First-principles data

## Ce1 K2 O8 P2 (space group I41/amd), r²SCAN-relaxed geometry
r2SCAN with spin-orbit coupling results
calculated energy band gap: 1.67 eV
measured: Ce1 K2 O8 P2 (P21/c): band gap 2.46 eV (optical absorption)